Relaxed structures from a DFT study of Rh on Zn's site in ZnS (F-43m)

They can include metastable forms and reference structures, such as a clean host or a free molecule. Learned potentials proposed many of the starting structures, and made any amorphous part.

A periodic cell (RhS27Zn26, charge +1, atomic moments summing to 1.7 μB), relaxed in r2SCAN with forces of up to 0.17 eV/Å left:
54
Lattice="-8.0852 0 8.0852 0 8.0852 8.0852 -8.0852 8.0852 0" pbc="T T T"
Zn -5.372 5.36 0.049
Zn -2.696 0.032 2.698
Zn -5.377 2.682 2.706
Zn -8.03 5.357 2.72
Zn -2.704 5.395 2.697
Zn -5.375 8.089 2.713
S -4.042 4.033 4.044
S -6.729 6.739 4.044
S -9.418 9.426 4.037
Zn -5.39 0.029 5.384
Zn -8.065 2.74 5.375
Zn -2.71 2.681 5.38
Zn -10.77 5.404 5.401
Zn -5.383 5.395 5.386
Zn -0.057 5.358 5.364
Zn -8.079 8.087 5.396
Zn -5.393 10.78 5.394
S -6.74 4.058 6.742
S -9.432 6.744 6.738
S -4.038 6.739 6.733
S -6.733 9.428 6.736
S -9.44 12.09 6.731
S -12.14 9.421 6.753
Zn -2.71 5.365 8.034
Zn -10.789 2.734 8.102
Zn -5.379 2.739 8.066
Zn -8.085 5.415 8.085
Zn -10.776 8.086 8.091
Zn -5.395 8.086 8.079
Zn -8.086 10.764 8.085
Rh -8.077 16.143 8.091
S -9.431 4.059 9.43
S -12.133 6.74 9.438
S -6.737 6.744 9.433
S -9.435 9.428 9.436
S -4.032 9.423 9.418
S -12.119 12.14 9.439
S -6.73 12.089 9.44
S -9.396 14.781 9.41
S -14.817 9.459 9.451
Zn -8.109 2.746 10.798
Zn -5.4 5.406 10.769
Zn -8.091 8.087 10.774
Zn -10.776 10.78 10.776
S -9.44 6.738 12.126
S -12.124 9.449 12.131
S -6.751 9.425 12.135
S -14.813 12.139 12.136
S -9.441 12.138 12.122
S -12.125 14.825 12.128
Zn -10.791 8.086 13.462
S -9.432 9.451 14.813
S -12.132 12.136 14.817
S -14.856 14.776 14.846

A periodic cell (RhS27Zn26, charge +3), relaxed in r2SCAN with forces of up to 0.17 eV/Å left:
54
Lattice="-8.0852 0 8.0852 0 8.0852 8.0852 -8.0852 8.0852 0" pbc="T T T"
Zn -2.746 2.743 0.087
Zn -5.335 5.332 0.058
Zn -5.396 2.711 2.687
Zn -0.094 2.738 2.73
Zn -2.714 5.394 2.698
Zn -5.347 8.008 2.74
Zn -2.77 0.079 2.755
Zn -8.033 5.333 2.751
S -4.055 4.039 4.031
S -6.758 6.736 4.044
S -9.438 9.42 4.054
Zn -5.333 0.082 5.317
Zn -8.002 2.741 5.341
Zn -0.078 5.331 5.319
Zn -2.755 8.005 5.331
Zn -2.711 2.715 5.375
Zn -10.769 5.396 5.401
Zn -5.388 5.395 5.37
Zn -8.095 8.082 5.411
Zn -5.415 10.755 5.402
S -6.75 4.061 6.734
S -9.445 6.731 6.725
S -4.068 6.742 6.743
S -12.114 9.419 6.734
S -6.755 9.425 6.73
S -9.429 12.11 6.739
Zn -5.357 2.739 7.987
Zn -2.768 5.329 8.002
Zn -8.101 5.425 8.072
Zn -10.758 8.082 8.078
Zn -5.441 8.089 8.078
Zn -8.09 10.754 8.083
Rh -8.087 16.083 8.084
S -14.908 9.366 9.342
S -9.435 4.059 9.425
S -12.125 6.737 9.416
S -6.753 6.729 9.421
S -9.441 9.426 9.42
S -4.069 9.416 9.421
S -12.146 12.102 9.436
S -6.755 12.121 9.418
S -9.446 14.849 9.414
Zn -5.425 5.4 10.746
Zn -8.094 8.09 10.734
Zn -10.769 10.756 10.758
S -9.428 6.74 12.106
S -12.134 9.442 12.122
S -6.75 9.42 12.101
S -14.818 12.103 12.111
S -9.453 12.1 12.134
S -12.139 14.791 12.121
S -12.123 12.101 14.802
S -14.835 14.848 14.817
S -9.355 9.355 14.91

A periodic cell (RhS27Zn26, charge -1, atomic moments summing to 1.7 μB), relaxed in r2SCAN with forces of up to 0.20 eV/Å left:
54
Lattice="-8.0852 0 8.0852 0 8.0852 8.0852 -8.0852 8.0852 0" pbc="T T T"
Zn -5.338 8.05 2.749
S -4.039 4.028 4.043
S -6.73 6.707 4.065
S -9.435 9.422 4.052
Zn -2.749 8.053 5.336
Zn -5.41 5.35 5.413
Zn -8.081 8.083 5.385
Zn -10.775 10.783 5.397
S -9.425 6.724 6.743
S -4.06 6.708 6.734
S -12.118 9.419 6.737
S -6.736 9.426 6.74
S -9.43 12.13 6.74
S -6.749 3.985 6.755
Rh -8.091 0.276 8.079
Zn -8.087 5.362 8.086
Zn -10.783 8.08 8.09
Zn -5.384 8.083 8.082
Zn -13.46 10.752 8.13
Zn -8.084 10.794 8.086
Zn -10.742 13.52 8.113
S -9.418 3.982 9.423
S -12.108 6.707 9.44
S -6.742 6.724 9.426
S -9.43 9.427 9.434
S -4.047 9.424 9.436
S -12.111 12.148 9.435
S -6.736 12.129 9.434
S -9.402 14.863 9.409
S -14.685 9.439 9.572
Zn -8.11 13.518 10.745
Zn -10.756 5.352 10.758
Zn -8.088 8.081 10.784
Zn -16.125 10.753 10.797
Zn -10.782 10.794 10.781
Zn -5.395 10.782 10.776
Zn -13.471 13.48 10.785
Zn -10.759 16.147 10.759
S -9.436 6.708 12.111
S -6.736 9.423 12.121
S -12.128 9.453 12.127
S -14.818 12.147 12.146
S -9.436 12.149 12.109
S -12.127 14.828 12.129
Zn -13.474 10.793 13.474
Zn -8.128 10.762 13.458
Zn -16.142 13.519 13.512
Zn -10.785 13.478 13.471
Zn -13.498 16.147 13.496
S -9.578 9.457 14.675
S -12.147 12.149 14.819
S -14.848 14.863 14.852
Zn -10.797 10.76 16.125
Zn -13.512 13.518 16.145

A periodic cell (RhS27Zn26, charge -3), relaxed in r2SCAN with forces of up to 0.16 eV/Å left:
54
Lattice="-8.0852 0 8.0852 0 8.0852 8.0852 -8.0852 8.0852 0" pbc="T T T"
Zn -0.399 2.094 2.048
Zn -5.377 2.715 2.709
Zn -8.122 5.469 2.668
Zn -5.227 7.973 2.858
S -4.016 4.06 4.074
S -6.712 6.695 4.107
S -9.475 9.42 4.052
Zn -8.075 8.123 5.365
Zn -10.737 10.82 5.431
Zn -5.337 5.41 5.468
S -6.748 4.089 6.711
S -9.434 6.759 6.736
S -12.119 9.423 6.692
S -6.727 9.45 6.742
S -3.985 6.748 6.79
S -9.401 12.178 6.765
Zn -6.032 2.09 7.696
Zn -13.502 5.477 8.049
Zn -8.079 5.397 8.088
Zn -10.806 8.123 8.091
Zn -5.374 8.099 8.091
Zn -8.081 10.816 8.092
Rh -7.875 0.574 8.297
Zn -10.703 13.537 8.254
S -9.461 4.094 9.419
S -6.728 6.742 9.438
S -9.43 9.446 9.444
S -4.035 9.452 9.443
S -12.131 12.139 9.361
S -6.716 12.152 9.45
S -9.331 14.951 9.434
S -12.058 6.696 9.462
S -14.382 9.56 9.882
Zn -10.862 10.853 10.747
Zn -10.704 5.408 10.838
Zn -8.077 8.095 10.795
Zn -13.483 13.344 10.772
Zn -10.779 16.102 10.782
S -6.727 9.45 12.136
S -14.889 12.139 12.128
S -9.443 12.156 12.098
S -12.155 14.775 12.1
S -9.383 6.752 12.187
S -12.015 9.453 12.237
Zn -13.506 10.85 13.393
Zn -8.147 10.805 13.487
Zn -15.998 13.54 13.549
Zn -10.789 13.483 13.468
Zn -13.475 16.101 13.474
Zn -10.684 8.144 13.574
S -12.159 12.157 14.816
S -9.402 9.475 14.851
S -14.825 14.955 14.924
Zn -10.769 10.806 16.105

A periodic cell (RhS27Zn26, charge -2, atomic moments summing to 0.9 μB), relaxed in r2SCAN with forces of up to 0.19 eV/Å left:
54
Lattice="-8.0852 0 8.0852 0 8.0852 8.0852 -8.0852 8.0852 0" pbc="T T T"
Zn -0.417 2.112 2.057
Zn -5.4 2.712 2.716
Zn -8.114 5.463 2.672
Zn -5.238 8.024 2.795
S -9.466 9.402 4.04
S -4.03 4.048 4.066
S -6.701 6.721 4.075
Zn -10.79 5.393 5.396
Zn -5.394 5.369 5.441
Zn -13.487 8.045 5.448
Zn -8.07 8.112 5.373
Zn -10.725 10.811 5.392
S -9.405 6.733 6.735
S -12.073 9.439 6.722
S -6.727 9.446 6.738
S -9.4 12.158 6.746
S -6.715 3.993 6.78
S -4.034 6.722 6.754
Zn -13.523 5.483 8.045
Zn -8.069 5.378 8.097
Zn -10.766 8.088 8.093
Zn -5.382 8.096 8.087
Zn -13.384 10.77 8.125
Zn -8.068 10.815 8.093
Zn -10.683 13.561 8.136
Rh -8.079 0.472 8.323
S -9.486 4.074 9.39
S -12.067 6.696 9.445
S -6.727 6.735 9.442
S -9.411 9.435 9.44
S -12.049 12.18 9.445
S -6.724 12.158 9.45
S -9.383 14.924 9.441
S -4.068 9.448 9.451
S -14.455 9.482 9.638
Zn -10.731 5.391 10.813
Zn -8.077 8.088 10.808
Zn -10.763 10.804 10.802
Zn -13.518 13.398 10.83
Zn -10.813 16.121 10.786
S -14.918 12.085 12.064
S -9.407 12.15 12.145
S -12.161 14.792 12.134
S -9.412 6.738 12.161
S -6.727 9.433 12.158
S -12.061 9.459 12.186
Zn -13.527 10.856 13.389
Zn -10.755 8.101 13.507
Zn -8.125 10.745 13.528
Zn -16.028 13.507 13.487
S -9.528 9.468 14.815
S -12.196 12.168 14.797
S -14.868 14.914 14.884
Zn -10.842 10.812 16.111

A periodic cell (RhS27Zn26, atomic moments summing to 2.5 μB), relaxed in r2SCAN with forces of up to 0.21 eV/Å left:
54
Lattice="-8.0852 0 8.0852 0 8.0852 8.0852 -8.0852 8.0852 0" pbc="T T T"
Zn -2.707 0.011 2.705
Zn -5.389 2.702 2.697
Zn -8.081 5.382 2.708
S -4.041 4.043 4.044
S -6.737 6.736 4.043
S -9.431 9.43 4.045
Zn -5.38 0.012 5.38
Zn -8.081 2.708 5.384
Zn -2.696 2.701 5.388
Zn -10.777 5.396 5.393
Zn -5.391 5.396 5.389
Zn -0.005 5.384 5.377
Zn -8.084 8.091 5.39
Zn -5.391 10.783 5.391
S -6.736 4.044 6.738
S -9.431 6.739 6.739
S -4.043 6.735 6.737
S -12.124 9.432 6.739
S -6.738 9.431 6.741
S -9.433 12.125 6.737
Zn -10.786 2.708 8.089
Zn -5.384 2.708 8.081
Zn -13.462 5.383 8.089
Zn -8.085 5.396 8.084
Zn -2.707 5.385 8.081
Zn -10.781 8.091 8.086
Zn -5.39 8.091 8.085
Zn -8.085 10.788 8.086
Rh -8.082 16.152 8.087
S -9.432 4.044 9.434
S -12.126 6.736 9.435
S -6.738 6.737 9.432
S -9.43 9.431 9.432
S -4.044 9.432 9.434
S -12.129 12.124 9.438
S -6.735 12.126 9.435
S -14.791 9.463 9.466
S -9.472 14.781 9.475
Zn -8.089 2.709 10.787
Zn -10.781 5.396 10.78
Zn -5.393 5.397 10.777
Zn -13.464 8.089 10.791
Zn -8.085 8.091 10.78
Zn -10.779 10.784 10.778
S -9.433 6.736 12.127
S -12.125 9.442 12.129
S -6.737 9.432 12.127
S -14.815 12.125 12.127
S -9.439 12.122 12.132
S -12.127 14.816 12.13
Zn -10.789 8.089 13.467
S -9.462 9.462 14.794
S -12.125 12.123 14.817
S -14.781 14.78 14.782

A periodic cell (RhS27Zn26, charge +2, atomic moments summing to 0.8 μB), relaxed in r2SCAN with forces of up to 0.15 eV/Å left:
54
Lattice="-8.0852 0 8.0852 0 8.0852 8.0852 -8.0852 8.0852 0" pbc="T T T"
Zn -2.745 2.715 0.042
Zn -5.353 5.376 0.057
Zn -2.738 0.072 2.737
Zn -5.393 2.717 2.691
Zn -0.048 2.718 2.747
Zn -8.031 5.378 2.748
Zn -2.695 5.361 2.697
Zn -5.324 8.018 2.768
S -4.044 4.025 4.051
S -6.734 6.735 4.078
S -9.428 9.417 4.065
Zn -2.763 8.024 5.33
Zn -5.358 0.079 5.358
Zn -8.055 2.71 5.353
Zn -2.685 2.716 5.395
Zn -10.764 5.408 5.408
Zn -5.399 5.359 5.398
Zn -0.057 5.378 5.353
Zn -8.086 8.084 5.426
Zn -5.409 10.767 5.41
S -4.073 6.731 6.737
S -12.106 9.429 6.744
S -6.752 4.007 6.753
S -9.428 6.729 6.754
S -6.746 9.429 6.752
S -9.427 12.14 6.755
Zn -5.356 2.708 8.047
Zn -2.735 5.387 8.035
Rh -8.086 0.025 8.093
Zn -8.087 5.391 8.088
Zn -10.757 8.089 8.091
Zn -5.419 8.084 8.087
Zn -8.087 10.778 8.089
S -9.425 4.01 9.426
S -12.101 6.73 9.441
S -6.75 6.73 9.428
S -9.428 9.434 9.43
S -4.063 9.422 9.432
S -12.126 12.129 9.44
S -6.75 12.138 9.431
S -9.394 14.871 9.412
S -14.807 9.347 9.466
Zn -5.407 5.41 10.761
Zn -8.09 8.089 10.756
Zn -10.769 10.772 10.767
S -9.439 6.734 12.106
S -6.743 9.428 12.111
S -12.129 9.459 12.132
S -14.809 12.133 12.135
S -9.447 12.128 12.126
S -12.134 14.819 12.135
S -9.461 9.359 14.806
S -12.134 12.132 14.811
S -14.857 14.87 14.865

A periodic cell (RhS64Zn63, charge +1, atomic moments summing to 1.6 μB), relaxed in r2SCAN:
128
Lattice="-10.7802 0 10.7802 0 10.7802 10.7802 -10.7802 10.7802 0" pbc="T T T"
Zn -5.392 5.392 0.01
Zn -8.072 8.053 0.045
Rh -10.774 10.778 0.003
Zn -2.68 0.023 2.686
Zn -5.383 2.692 2.696
Zn -8.071 5.367 2.707
Zn -2.703 5.401 2.7
Zn -10.73 8.048 2.723
Zn -5.391 8.085 2.698
Zn -8.071 10.785 2.714
S -4.04 4.038 4.041
S -6.737 6.733 4.043
S -9.428 9.437 4.043
S -12.113 12.124 4.034
Zn -5.39 0.009 5.39
Zn -8.081 2.693 5.393
Zn -2.7 2.693 5.388
Zn -10.768 5.393 5.388
Zn -5.39 5.388 5.39
Zn -0.013 5.393 5.393
Zn -13.467 8.09 5.396
Zn -8.078 8.084 5.393
Zn -2.703 8.084 5.386
Zn -10.776 10.78 5.402
Zn -5.389 10.774 5.391
Zn -8.084 13.475 5.397
S -6.74 4.038 6.74
S -9.431 6.74 6.737
S -4.043 6.733 6.738
S -12.127 9.434 6.738
S -6.736 9.429 6.739
S -14.823 12.124 6.741
S -9.43 12.127 6.739
S -12.129 14.81 6.734
Zn -8.101 0.02 8.093
Zn -10.767 2.742 8.065
Zn -5.398 2.691 8.084
Zn -13.477 5.405 8.084
Zn -8.079 5.4 8.08
Zn -2.71 5.368 8.073
Zn -0.05 8.047 8.056
Zn -16.166 8.089 8.093
Zn -10.777 8.09 8.086
Zn -5.39 8.085 8.081
Zn -13.472 10.783 8.089
Zn -8.086 10.778 8.086
Zn -10.781 13.471 8.087
Zn -5.395 13.475 8.084
Zn -8.087 16.165 8.087
S -9.437 4.056 9.437
S -12.131 6.745 9.43
S -6.735 6.741 9.432
S -14.824 9.434 9.434
S -9.432 9.432 9.432
S -4.034 9.438 9.431
S -17.537 12.12 9.449
S -12.127 12.126 9.433
S -6.736 12.126 9.43
S -14.829 14.809 9.433
S -9.429 14.817 9.43
S -12.132 17.486 9.426
Zn -2.707 8.056 10.735
Zn -13.483 2.732 10.788
Zn -8.077 2.734 10.771
Zn -10.78 5.419 10.78
Zn -5.388 5.393 10.77
Zn -13.475 8.091 10.783
Zn -8.086 8.091 10.777
Zn -16.162 10.78 10.784
Zn -10.78 10.781 10.78
Zn -5.399 10.78 10.776
Zn -13.474 13.47 10.78
Zn -8.086 13.47 10.78
Zn -10.78 16.145 10.78
S -12.125 4.057 12.123
S -14.825 6.741 12.128
S -9.429 6.745 12.131
S -17.527 9.438 12.13
S -12.128 9.432 12.128
S -6.736 9.434 12.127
S -20.216 12.147 12.146
S -14.823 12.126 12.13
S -9.433 12.126 12.127
S -4.025 12.121 12.112
S -17.515 14.829 12.135
S -12.131 14.817 12.131
S -6.731 14.809 12.127
S -14.813 17.524 12.124
S -9.428 17.485 12.134
S -12.064 20.183 12.084
Zn -10.797 2.746 13.498
Zn -8.084 5.406 13.477
Zn -10.783 8.091 13.474
Zn -5.395 8.09 13.467
Zn -13.475 10.778 13.474
Zn -8.088 10.783 13.471
Zn -16.165 13.475 13.476
Zn -10.78 13.471 13.473
Zn -13.473 16.165 13.473
S -12.129 6.74 14.823
S -14.824 9.429 14.821
S -9.433 9.434 14.822
S -17.513 12.134 14.828
S -12.13 12.127 14.822
S -6.737 12.123 14.821
S -20.204 14.834 14.831
S -14.822 14.827 14.822
S -9.432 14.81 14.827
S -17.513 17.528 14.826
S -12.126 17.521 14.817
S -14.803 20.215 14.804
Zn -8.093 8.09 16.164
Zn -10.784 10.78 16.159
Zn -13.476 13.475 16.164
Zn -16.17 16.174 16.17
S -12.131 9.436 17.518
S -14.825 12.133 17.515
S -9.448 12.124 17.528
S -17.517 14.827 17.519
S -12.136 14.833 17.511
S -20.214 17.52 17.522
S -14.826 17.528 17.515
S -17.536 20.215 17.536
Zn -13.487 10.784 18.849
S -12.123 12.143 20.201
S -14.825 14.829 20.206
S -17.527 17.523 20.216
S -20.274 20.179 20.256

A periodic cell (RhS64Zn63, charge -1, atomic moments summing to 1.7 μB), relaxed in r2SCAN:
128
Lattice="-10.7802 0 10.7802 0 10.7802 10.7802 -10.7802 10.7802 0" pbc="T T T"
Zn -5.384 8.072 2.688
Zn -8.031 10.759 2.75
S -4.039 4.034 4.04
S -6.737 6.726 4.043
S -12.128 12.119 4.044
S -9.425 9.414 4.056
Zn -5.39 5.383 5.39
Zn -8.093 8.072 5.397
Zn -2.687 8.073 5.385
Zn -10.776 10.776 5.378
Zn -5.391 10.769 5.39
Zn -13.465 13.466 5.383
S -6.74 4.035 6.741
S -9.435 6.717 6.745
S -4.042 6.727 6.738
S -12.125 9.428 6.741
S -6.738 9.42 6.739
S -14.821 12.125 6.739
S -9.433 12.123 6.739
S -12.126 14.823 6.737
Zn -2.751 10.76 8.029
Zn -8.105 5.361 8.105
Zn -10.781 8.078 8.084
Zn -5.395 8.073 8.093
Zn -13.476 10.778 8.085
Zn -8.082 10.779 8.082
Zn -16.178 13.467 8.095
Zn -10.778 13.478 8.084
Zn -13.464 16.178 8.096
S -9.439 4 9.441
S -12.122 6.728 9.439
S -6.744 6.718 9.436
S -14.82 9.428 9.435
S -9.433 9.428 9.434
S -4.053 9.415 9.426
S -17.516 12.119 9.433
S -12.126 12.125 9.434
S -6.738 12.123 9.434
S -14.823 14.823 9.435
S -9.434 14.824 9.434
S -12.128 17.527 9.433
Rh -10.787 0.273 10.774
Zn -10.781 5.355 10.78
Zn -13.477 8.078 10.78
Zn -8.084 8.078 10.781
Zn -16.183 10.776 10.784
Zn -10.78 10.778 10.78
Zn -5.377 10.777 10.777
Zn -18.864 13.442 10.822
Zn -13.476 13.478 10.782
Zn -8.084 13.479 10.778
Zn -16.161 16.177 10.794
Zn -10.78 16.192 10.78
Zn -13.432 18.914 10.807
S -12.12 3.999 12.122
S -14.816 6.718 12.126
S -9.438 6.728 12.123
S -17.506 9.414 12.136
S -12.127 9.428 12.127
S -6.74 9.428 12.126
S -14.821 12.124 12.128
S -9.434 12.125 12.127
S -4.043 12.121 12.127
S -17.503 14.833 12.135
S -12.126 14.824 12.127
S -6.737 14.823 12.126
S -14.814 17.53 12.123
S -9.432 17.526 12.128
S -12.086 20.262 12.089
S -20.086 12.132 12.255
Zn -10.806 18.913 13.433
Zn -13.441 21.531 13.441
Zn -13.455 5.361 13.456
Zn -10.78 8.078 13.476
Zn -13.478 10.779 13.478
Zn -8.085 10.778 13.476
Zn -21.519 13.443 13.477
Zn -16.169 13.477 13.48
Zn -10.782 13.479 13.476
Zn -5.383 13.467 13.465
Zn -18.863 16.17 13.478
Zn -13.474 16.186 13.473
Zn -8.096 16.178 13.464
Zn -16.163 18.867 13.475
S -12.125 6.718 14.817
S -14.821 9.42 14.822
S -9.435 9.428 14.82
S -12.127 12.123 14.822
S -6.739 12.126 14.822
S -20.206 14.834 14.838
S -14.819 14.833 14.818
S -9.434 14.823 14.824
S -17.517 17.523 14.824
S -12.124 17.531 14.813
S -14.822 20.219 14.822
S -17.483 12.135 14.857
Zn -10.784 10.777 16.183
Zn -5.39 10.778 16.17
Zn -18.86 13.477 16.171
Zn -13.481 13.478 16.168
Zn -8.095 13.467 16.177
Zn -21.547 16.177 16.18
Zn -16.171 16.174 16.17
Zn -10.795 16.18 16.158
Zn -18.865 18.867 16.178
Zn -13.476 18.868 16.163
S -12.134 9.415 17.507
S -14.859 12.136 17.482
S -9.433 12.121 17.517
S -17.523 14.833 17.522
S -12.136 14.837 17.5
S -20.217 17.53 17.527
S -14.824 17.523 17.517
S -17.519 20.219 17.519
Zn -16.173 13.477 18.86
Zn -10.821 13.451 18.86
Zn -18.867 16.186 18.866
Zn -13.478 16.171 18.862
Zn -21.533 18.914 18.909
Zn -16.178 18.868 18.865
Zn -18.9 21.531 18.899
S -12.262 12.146 20.077
S -14.841 14.837 20.205
S -17.528 17.531 20.217
S -20.252 20.262 20.254
Zn -13.48 13.45 21.518
Zn -16.183 16.18 21.546
Zn -18.908 18.914 21.534

A periodic cell (RhS64Zn63, charge -2, atomic moments summing to 0.9 μB), relaxed in r2SCAN:
128
Lattice="-10.7802 0 10.7802 0 10.7802 10.7802 -10.7802 10.7802 0" pbc="T T T"
Zn -0.433 2.1 2.048
Zn -2.686 5.39 2.704
Zn -7.938 10.716 2.776
S -4.048 4.039 4.045
S -6.732 6.732 4.046
S -9.41 9.417 4.045
S -12.177 12.091 4.036
Zn -10.772 10.797 5.343
Zn -5.388 5.387 5.396
Zn -8.091 8.077 5.398
Zn -16.177 10.779 5.398
Zn -13.448 13.479 5.374
S -6.736 4.036 6.744
S -4.038 6.734 6.74
S -12.117 9.434 6.723
S -6.734 9.422 6.744
S -14.808 12.128 6.727
S -9.432 12.133 6.715
S -12.116 14.832 6.729
S -9.43 6.723 6.753
Zn -8.104 5.357 8.112
Zn -10.786 8.087 8.082
Zn -5.386 8.081 8.096
Zn -13.469 10.775 8.073
Zn -8.095 10.791 8.063
Zn -16.151 13.469 8.082
Zn -10.776 13.48 8.063
Zn -13.443 16.187 8.089
S -12.121 6.729 9.425
S -6.74 6.725 9.433
S -14.811 9.425 9.423
S -9.429 9.431 9.43
S -4.048 9.424 9.434
S -17.482 12.113 9.403
S -12.122 12.126 9.426
S -6.748 12.128 9.422
S -14.806 14.831 9.428
S -9.435 14.829 9.426
S -12.111 17.539 9.428
S -9.424 3.995 9.456
Zn -10.777 5.356 10.783
Zn -13.47 8.076 10.773
Zn -8.091 8.069 10.786
Zn -16.167 10.778 10.779
Zn -10.782 10.778 10.777
Zn -5.39 10.78 10.775
Zn -18.794 13.452 10.8
Zn -13.472 13.479 10.778
Zn -8.088 13.484 10.77
Zn -16.139 16.196 10.796
Zn -10.777 16.198 10.777
Zn -13.404 18.937 10.808
Rh -10.782 0.453 11.018
S -12.198 4.074 12.081
S -14.814 6.726 12.12
S -9.431 6.718 12.125
S -17.466 9.386 12.118
S -12.124 9.425 12.127
S -6.746 9.424 12.127
S -14.811 12.126 12.129
S -9.432 12.126 12.125
S -4.068 12.126 12.128
S -12.124 14.828 12.127
S -6.75 14.831 12.128
S -17.468 14.863 12.136
S -14.788 17.543 12.123
S -9.432 17.54 12.123
S -12.095 20.299 12.097
S -19.862 12.178 12.321
Zn -10.812 18.939 13.416
Zn -16.144 8.068 13.472
Zn -10.774 8.065 13.472
Zn -13.473 10.777 13.479
Zn -8.087 10.774 13.48
Zn -16.17 13.481 13.479
Zn -10.784 13.477 13.476
Zn -5.394 13.474 13.469
Zn -18.913 16.099 13.521
Zn -13.468 16.191 13.484
Zn -8.101 16.193 13.465
Zn -16.176 18.844 13.474
Zn -13.494 21.498 13.454
S -12.117 6.731 14.828
S -14.807 9.42 14.832
S -9.435 9.427 14.823
S -12.127 12.127 14.827
S -6.748 12.131 14.829
S -20.296 14.763 14.752
S -14.808 14.833 14.826
S -9.431 14.82 14.822
S -17.529 17.506 14.812
S -12.109 17.535 14.817
S -14.857 20.189 14.838
S -17.444 12.141 14.888
Zn -18.916 13.528 16.087
Zn -21.488 16.135 16.124
Zn -13.447 8.082 16.179
Zn -16.138 10.781 16.201
Zn -10.781 10.778 16.19
Zn -13.472 13.487 16.182
Zn -8.102 13.464 16.192
Zn -16.181 16.174 16.166
Zn -10.787 16.174 16.168
Zn -18.86 18.852 16.173
Zn -13.476 18.865 16.164
S -12.119 9.424 17.526
S -14.82 12.14 17.52
S -9.439 12.122 17.536
S -17.538 14.825 17.497
S -12.115 14.825 17.524
S -20.218 17.527 17.515
S -14.824 17.518 17.513
S -17.521 20.212 17.515
Zn -16.192 13.491 18.838
Zn -18.867 16.186 18.845
Zn -13.474 10.785 18.864
Zn -10.83 13.417 18.923
Zn -13.482 16.165 18.861
Zn -21.48 18.93 18.916
Zn -16.18 18.865 18.859
Zn -18.903 21.514 18.911
S -12.23 12.128 20.195
S -14.881 14.858 20.185
S -17.54 17.537 20.206
S -20.26 20.299 20.277
Zn -13.521 13.479 21.5
Zn -16.2 16.2 21.546
Zn -18.919 18.941 21.513

A periodic cell (RhS64Zn63, atomic moments summing to 2.5 μB), relaxed in r2SCAN:
128
Lattice="-10.7802 0 10.7802 0 10.7802 10.7802 -10.7802 10.7802 0" pbc="T T T"
Zn -2.699 2.7 0
Zn -5.39 5.391 0
Zn -8.078 8.079 0
Zn -2.702 0.002 2.701
Zn -5.39 2.696 2.695
Zn 0 2.701 2.7
Zn -8.085 5.39 2.695
Zn -2.695 5.391 2.695
Zn -10.78 8.079 2.702
Zn -5.39 8.086 2.695
Zn -8.079 10.782 2.701
S -4.042 4.041 4.043
S -6.738 6.736 4.043
S -9.433 9.431 4.041
S -12.127 12.125 4.042
Zn -5.39 0 5.39
Zn -8.085 2.696 5.39
Zn -2.695 2.695 5.39
Zn -10.781 5.391 5.391
Zn -5.39 5.391 5.39
Zn 0 5.391 5.389
Zn -13.476 8.085 5.392
Zn -8.086 8.086 5.39
Zn -2.695 8.086 5.39
Zn -10.78 10.781 5.389
Zn -5.39 10.781 5.39
Zn -8.085 13.476 5.391
S -6.737 4.041 6.738
S -9.433 6.735 6.738
S -4.042 6.736 6.738
S -12.127 9.431 6.738
S -6.737 9.431 6.737
S -14.823 12.125 6.737
S -9.432 12.126 6.738
S -12.127 14.821 6.737
Zn -8.079 0.003 8.079
Zn -10.78 2.701 8.081
Zn -5.39 2.696 8.085
Zn -13.475 5.391 8.085
Zn -8.085 5.391 8.085
Zn -2.695 5.39 8.085
Zn -16.169 8.085 8.085
Zn -10.78 8.086 8.085
Zn -5.391 8.086 8.085
Zn -0.001 8.079 8.078
Zn -13.476 10.781 8.085
Zn -8.085 10.781 8.085
Zn -2.701 10.782 8.08
Zn -10.78 13.476 8.085
Zn -5.391 13.476 8.085
Zn -8.085 16.169 8.085
S -9.432 4.041 9.433
S -12.128 6.736 9.433
S -6.737 6.735 9.434
S -14.823 9.431 9.433
S -9.432 9.431 9.433
S -4.042 9.43 9.433
S -17.517 12.126 9.433
S -12.128 12.126 9.433
S -6.738 12.126 9.433
S -14.823 14.821 9.433
S -9.433 14.821 9.433
S -12.128 17.516 9.432
Zn -8.081 2.7 10.78
Zn -10.78 5.391 10.78
Zn -5.391 5.391 10.78
Zn -13.476 8.086 10.78
Zn -8.085 8.086 10.78
Zn -2.702 8.08 10.78
Zn -16.171 10.781 10.78
Zn -10.78 10.781 10.78
Zn -5.39 10.781 10.78
Zn -13.476 13.476 10.78
Zn -8.085 13.476 10.78
Zn -10.78 16.172 10.78
Rh -10.779 21.551 10.781
S -12.128 4.041 12.128
S -14.823 6.735 12.127
S -9.432 6.736 12.128
S -17.519 9.43 12.128
S -12.127 9.431 12.128
S -6.737 9.431 12.128
S -14.823 12.126 12.128
S -9.432 12.126 12.128
S -4.043 12.126 12.128
S -17.515 14.824 12.129
S -12.127 14.821 12.127
S -6.737 14.821 12.127
S -14.826 17.512 12.13
S -9.432 17.516 12.128
S -20.191 12.148 12.15
S -12.154 20.186 12.155
Zn -8.085 5.392 13.475
Zn -10.78 8.086 13.475
Zn -5.392 8.085 13.475
Zn -13.476 10.781 13.475
Zn -8.085 10.781 13.475
Zn -16.17 13.476 13.475
Zn -10.78 13.476 13.475
Zn -13.476 16.169 13.475
S -12.127 6.735 14.823
S -14.823 9.431 14.823
S -9.433 9.431 14.823
S -17.514 12.129 14.827
S -12.128 12.126 14.823
S -6.737 12.125 14.823
S -20.211 14.824 14.826
S -14.823 14.821 14.823
S -9.433 14.821 14.823
S -17.518 17.515 14.823
S -12.131 17.512 14.827
S -14.826 20.209 14.826
Zn -8.085 8.085 16.168
Zn -10.781 10.781 16.17
Zn -13.476 13.476 16.169
Zn -16.17 16.171 16.17
S -12.128 9.431 17.519
S -14.826 12.129 17.515
S -9.432 12.126 17.518
S -17.517 14.821 17.517
S -12.13 14.824 17.515
S -20.21 17.512 17.514
S -14.823 17.515 17.518
S -17.514 20.209 17.514
S -12.148 12.147 20.192
S -14.825 14.824 20.211
S -17.514 17.512 20.21
S -20.186 20.186 20.186
